First-principles data

formula	space group	case	method	result	expt.
A15 V3Ge	-	under uniaxial strain of -0.75% in the [001] direction	DFT (PBE)	mass per unit volume 6.936 g/cc; mean nearest-neighbour (NN) spacing 2.437 Å; minimum distance from Ge to its nearest neighbors 2.654 Å; largest Ge–ligand distance in the first coordination shell 2.666 Å; average strain perpendicular to the loading direction 0.280 %	-
ZnSnN2	R3m	-	DFT (PBE)	mass per unit volume 6.255 g/cc; mean nearest-neighbour (NN) spacing 2.065 Å; a-axis lattice constant 3.425 Å; cell length c 16.63 Å; mean distance between the tin site and the 4 closest atoms 2.115 Å	-
PbMgSSe	Amm2	-	rev-vdW-DF2	mass per unit volume 5.725 g/cc; mean nearest-neighbour (NN) spacing 2.688 Å; a-axis lattice constant 4.191 Å; lattice constant b 4.010 Å; cell length c 11.82 Å; mean distance between the magnesium site and the 5 closest atoms 2.833 Å	-
MoPt	P-6m2	-	DFT (PBEsol)	mass per unit volume 16.12 g/cc; mean nearest-neighbour (NN) spacing 2.756 Å; a-axis lattice constant 2.779 Å; cell length c 4.483 Å; mean distance between the platinum site and the 12 closest atoms 2.768 Å	MoPt (phase not stated): density 15.7 g/cm³ (approximate)
TaVS5	C2/m	-	DFT (PBE)	mass per unit volume 3.301 g/cc; mean nearest-neighbour (NN) spacing 2.241 Å; a-axis lattice constant 9.495 Å; lattice constant b 8.006 Å; cell length c 10.44 Å; β angle of the conventional unit cell 96.01 deg	-
Mn2SbCl	P4mm	-	rev-vdW-DF2	mass per unit volume 4.952 g/cc; mean nearest-neighbour (NN) spacing 2.481 Å; a-axis lattice constant 3.933 Å; cell length c 5.791 Å; mean distance between the antimony site and the 4 closest atoms 2.649 Å	-
KInTe2	I4/mcm	-	DFT (PBEsol)	mass per unit volume 5.097 g/cc; mean nearest-neighbour (NN) spacing 3.028 Å; a-axis lattice constant 8.561 Å; cell length c 7.274 Å; mean distance between the potassium site and the 10 closest atoms 3.636 Å	a = 8.52, c = 7.39 Å
Pb3Si3C2	P3m1	-	DFT (PBEsol)	mass per unit volume 8.075 g/cc; mean nearest-neighbour (NN) spacing 2.249 Å; a-axis lattice constant 3.170 Å; cell length c 17.25 Å; avg. 1NN shell distance (Pb site) 3.007 Å	-
Ga2NP	R3m	-	DFT (PBE)	mass per unit volume 4.737 g/cc; mean nearest-neighbour (NN) spacing 2.089 Å; a-axis lattice constant 3.561 Å; cell length c 17.66 Å; avg. 1NN shell distance (Ga site) 2.148 Å	-
Ba2NiCl4I2	I4/mmm	-	DFT (PBEsol)	mass per unit volume 3.944 g/cc; mean nearest-neighbour (NN) spacing 2.573 Å; a-axis lattice constant 7.736 Å; cell length c 10.26 Å; mean distance between the nickel site and the 4 closest atoms 2.297 Å	-
TlAlP2	R3m	-	DFT (PBEsol)	mass per unit volume 5.182 g/cc; mean nearest-neighbour (NN) spacing 2.420 Å; a-axis lattice constant 4.050 Å; cell length c 19.85 Å; mean distance between the aluminum site and the 4 closest atoms 2.414 Å	-
AgAl3	R-3m	-	DFT (PBE)	mass per unit volume 4.669 g/cc; mean nearest-neighbour (NN) spacing 2.842 Å; a-axis lattice constant 2.906 Å; cell length c 27.54 Å; mean distance between the silver site and the 6 closest atoms 2.841 Å	-
SbFeO2S	Pmm2	-	rev-vdW-DF2	mass per unit volume 5.336 g/cc; mean nearest-neighbour (NN) spacing 2.026 Å; a-axis lattice constant 3.532 Å; lattice constant b 4.257 Å; cell length c 5.001 Å; mean distance between the antimony site and the 8 closest atoms 2.711 Å	-
LuF3	P-3m1	at 4 GPa	DFT (PBEsol)	mass per unit volume 7.585 g/cc; relative volume variation -3.794 %	LuF3 (Pnma) at ambient pressure: density 8.44 g/cm³
C14 ZrCr2	-	-	r2SCAN meta-GGA	mass per unit volume 7.215 g/cc; mean nearest-neighbour (NN) spacing 2.627 Å; a-axis lattice constant 5.074 Å; cell length c 8.060 Å; mean distance between the zirconium site and the 16 closest atoms 2.981 Å	a = 5.107 Å (C14, unbaked, X-ray diffraction); ZrCr2 (phase not stated): density 6.8 g/cm³
Ru2PdNi2Si10	R3m	-	r2SCAN meta-GGA	mass per unit volume 5.469 g/cc; mean nearest-neighbour (NN) spacing 2.368 Å; a-axis lattice constant 3.888 Å; cell length c 49.19 Å; mean distance between the palladium site and the 8 closest atoms 2.478 Å	-